HSE06 predicts that orthorhombic cesium lead oxide Cs2Pb2O3 [Pnma] has a computed smallest valence-to-conduction band separation at the same k-point of 3.39 eV, a computed fundamental gap including spin–orbit effects of 3.31 eV, a ρ of 5.89 g/cm3 and a ΔE vs. competing phases of -51 meV per atom. r²SCAN gives high-temperature cubic Ni3Sn a V/N of 12.6 Å³ per atom. When it is measured, the volume is 13.37 Å³/atom (diffraction). r²SCAN gives SrB6O10 [P21] a modulus of elasticity in shear of 140 GPa and an elastic modulus of 326 GPa. r²SCAN predicts that delta-aluminum oxyhydroxide [Pmn2_1] has a V/N of 7.0 Å³ per atom. When AlO(OH) (Pmn21) is measured, the volume is 7.05 Å³/atom (diffraction). HSE06 predicts that orthorhombic cadmium zinc tin nitride CdZn2Sn3N6 [C222] has a computed band gap Eg of 0.82 eV. r²SCAN+U gives monoclinic Li10Co(AsO4)4 [Pm] a V/N of 10.9 Å³ per atom. r²SCAN predicts that an orthorhombic Pd-Ga-Sn compound Pd2GaSn3(121) slab [Pcca] has a surface energy γ of 0.75 J/m2. r²SCAN predicts that hexagonal ordered W0.5Mo1.5N3 [P6_3/mcm] has a bulk modulus K of 272 GPa. r²SCAN+rVV10 gives rhombohedral K-Cu-Sn compound KCu4Sn2 [R-3m] an E_f of -0.06 eV atom⁻¹. r²SCAN predicts that Y2Si4N7 [Cm] has a V/N of 12.2 Å³ per atom. r²SCAN predicts that orthorhombic Si5O4N4 [Pmc2_1] has a net magnetization of 0.00 μB/atom. HSE06 gives Mg9HgAl4Se16 [P-3m1] a computed fundamental gap including spin–orbit effects of 0.88 eV. r²SCAN+rVV10 gives tetragonal ordered Sn0.2Ge0.4Si0.4 [I-4] a net magnetization of 0.00 μB/atom. r²SCAN+U gives cubic Ni3Ga2GeO8 [P2_13] a modulus of elasticity in shear of 90 GPa and an elastic modulus of 235 GPa. r²SCAN+rVV10 gives orthorhombic CuSbN2F6 [Pnma] a V/N of 14.9 Å³ per atom. r²SCANh predicts that rhombohedral barium aluminate [R-3m] has a computed band gap Eg of 5.07 eV. Measurements on BaAl2O4 (P63) find a band gap of 5.8 eV (approximate).